First-principles data

bertrandite (Be$_{4}$H$_{2}$O$_{9}$Si$_{2}$) | r2SCAN+D4 | elastic stiffness c33 243 GPa | elastic stiffness c44 98.0 GPa | elastic stiffness c66 65.4 GPa
fluorite uranous oxide | DFT (PBEsol) | length of lattice vector a 5.355 Å [lab value: a = 5.458 Å (CaF2 type)]
orthorhombic Er-211 (BaEr$_{2}$CuO$_{5}$) in Pnma, No. 62 | r2SCAN+rVV10 (remark: 4f moments left out) | site-resolved spin magnetic moment of Cu 0.63 μ_B
orthorhombic thulium orthoferrite (TmFeO$_{3}$) in Pnma, No. 62 | DFT (PBEsol) (remark: 4f moments left out) | site-resolved spin magnetic moment of Fe 3.41 μ_B
chalcopyrite CuAlSe2 in I-42d | DFT (PBEsol) | average volume per atom 21 Å³ per atom [lab value: volume 21.54 Å³/atom (diffraction)]
Zr3Al in Pm-3m | r2SCAN meta-GGA | cohesive energy 5.48 eV/atom
orthorhombic CsDyTe$_{3}$Zn in Cmcm, No. 63 | optB86b-vdW | length of lattice vector a 4.374 Å | cell parameter along the b axis 16.689 Å | c-axis lattice parameter 11.582 Å [lab value: a = 4.384, b = 16.709, c = 11.619 Å (153 K, diffraction, on the paper's own axes)]
B1 strontium monoxide | vdW-DF-cx | length of lattice vector a 5.136 Å [lab value: a = 5.14 Å]
YIG (yttrium iron garnet) | LAK | average volume per atom 12 Å³ per atom [lab value: volume 11.84 Å³/atom (diffraction)]
C14 Cr$_{2}$Ti | DFT-LDA | elastic stiffness c33 324 GPa | elastic stiffness c44 56.3 GPa | elastic stiffness c66 92.5 GPa
rhombohedral thallium arsenic selenide (Tl$_{3}$AsSe$_{3}$) in R3m, No. 160 | HSE06+D3 | calculated minimum vertical gap between the valence and conduction bands 0.79 eV [lab value: band gap 1.3 eV]
orthorhombic titanium(III) oxide chloride (TiOCl) in Pmmn, No. 59 | B3LYP (remark: it relaxed far from the starting structure) | average volume per atom 26 Å³ per atom [lab value: volume 17.06 Å³/atom (diffraction)]
defect chalcopyrite mercury gallium sulfide | B3LYP | average volume per atom 24 Å³ per atom [lab value: volume 22.21 Å³/atom (diffraction)]
Fe2GeO4 in Fd-3m | r2SCAN+D3 (remark: D3 may have made this false) | site-resolved spin magnetic moment of Fe 3.48 μ_B [lab value: ordered moment 3 μB (for Fe, give or take 0.1, in a non-coplanar order with six propagation vectors, by neutron diffraction, on a single crystal)]
tetragonal TlS in I4/mcm | rVV10 | ΔE$_{f}$ -0.2 eV/atom [lab value: formation enthalpy -52.72 kJ/mol (298 K)]
cubic thallium monochloride (TlCl) in Pm-3m, No. 221, on the r2SCAN+rVV10 structure | evGW0 | calculated band gap E$_{g}$ 3.8 eV [lab value: band gap 3.2 eV (single crystal, luminescence excitation spectra)]